{"compound": "Ni3La2", "space_group": "Cmcm", "method": "r2SCAN meta-GGA", "atomic volume [Å³/atom]": 20.6, "observed": "Ni3La2 (Cmce): volume = 19.68 Å³/atom (diffraction)"}
{"compound": "reidite (ZrSiO4)", "space_group": "I4_1/a", "system": "Ag_i defect", "method": "r2SCAN, against HSE06's band edges", "donor ionization energy [eV]": 0.55, "energy separation between the deepest defect level and the nearest band edge [eV]": 1.78, "energy of the defect's acceptor level (E_VBM = 0) [eV]": 5.43}
{"compound": "CdP2", "space_group": "P4_12_12", "method": "r2SCAN+rVV10", "enthalpy of formation [eV/atom]": -0.18}
{"compound": "Al2Ir5NiSc6CsTe2", "space_group": "P-4m2", "method": "r2SCAN meta-GGA", "enthalpy of formation [eV/atom]": -1.10}
{"compound": "SrN", "space_group": "C2/m", "method": "r2SCAN+rVV10", "shear modulus [GPa]": 29, "Young modulus [GPa]": 72}
{"compound": "Ga4Sb3S4", "space_group": "P312", "method": "HSE06 hybrid DFT", "calculated bandgap [eV]": 1.45}
{"compound": "(0001)-oriented Sn2Ti6C5 surface", "space_group": "P-3m1", "method": "r2SCAN meta-GGA", "work function [eV]": 4.93}
{"compound": "SrAs3", "space_group": "C2/m", "method": "r2SCAN+rVV10", "shear modulus [GPa]": 27, "Young modulus [GPa]": 68}
{"compound": "La4AsN3", "space_group": "Pmmn", "method": "r2SCAN meta-GGA", "enthalpy of formation [eV/atom]": -1.52}
{"compound": "Al8ZnPt5Ni5Ti", "space_group": "I-4m2", "method": "r2SCAN meta-GGA", "atomic volume [Å³/atom]": 13.3}
{"compound": "CoMn3As4", "space_group": "P-3m1", "method": "r2SCAN meta-GGA", "highest magnetic moment on any atom [μ_B]": 3.77, "μ_0M_s [T]": 1.04, "abs(P(EF)) [%]": 32, "FM stabilisation energy against the most favourable competing order [meV per magnetic atom]": 27}
{"compound": "CuP3", "space_group": "I-42d", "method": "r2SCAN meta-GGA", "B0 [GPa]": 102}
{"compound": "In2Sc4O", "space_group": "I4/mmm", "method": "r2SCAN meta-GGA", "B0 [GPa]": 83}
{"compound": "Zr3Al", "space_group": "Pm-3n", "system": "(310) surface", "method": "r2SCAN meta-GGA", "work function [eV]": 3.69}
{"compound": "Au2BeO4", "space_group": "I4_1/a", "method": "HSE06 hybrid DFT", "calculated bandgap [eV]": 2.49}
{"compound": "BaCuGa", "space_group": "Pnma", "method": "r2SCAN meta-GGA", "density ρ [g/cm^3]": 6.22, "decomposition energy ΔEd (compound minus competing phases) [meV atom⁻¹]": 124, "atomisation energy per atom [eV/atom]": 3.14, "density of states at the Fermi level [per eV per atom]": 0.32}
{"compound": "Mg8Mo16PoO55", "space_group": "P1", "method": "HSE06 hybrid DFT", "net magnetization [Bohr magnetons per atom]": 0.00}
{"compound": "NaCaAlAs2", "space_group": "Cmc21", "method": "r2SCAN+rVV10", "enthalpy of formation [eV/atom]": -0.91}
{"compound": "Ti6Cs2O13", "space_group": "C2/m", "system": "non-spin-polarized", "method": "HSE06 hybrid DFT", "calculated bandgap [eV]": 4.22}
{"compound": "Tl2Sc6Sb3Te6", "space_group": "P-31m", "system": "(0001) surface", "method": "DFT (PBEsol)", "work function [eV]": 3.86}
{"compound": "Zn2InO5B", "space_group": "Pbam", "method": "r2SCAN meta-GGA", "net magnetization [Bohr magnetons per atom]": 0.00}
{"compound": "NbSc3N4", "space_group": "P6_3/mmc", "method": "r2SCAN meta-GGA", "density ρ [g/cm^3]": 5.34, "decomposition energy ΔEd (compound minus competing phases) [meV atom⁻¹]": -2, "atomisation energy per atom [eV/atom]": 6.74, "density of states at the Fermi level [per eV per atom]": 0.05}
{"compound": "Sn3ZrO8", "space_group": "P2_12_12", "method": "DFT (PBEsol)", "shear modulus [GPa]": 75, "Young modulus [GPa]": 197}
{"compound": "Ba2Sr2GeTe2", "space_group": "Fdd2", "method": "r2SCAN+rVV10", "atomic volume [Å³/atom]": 36.6}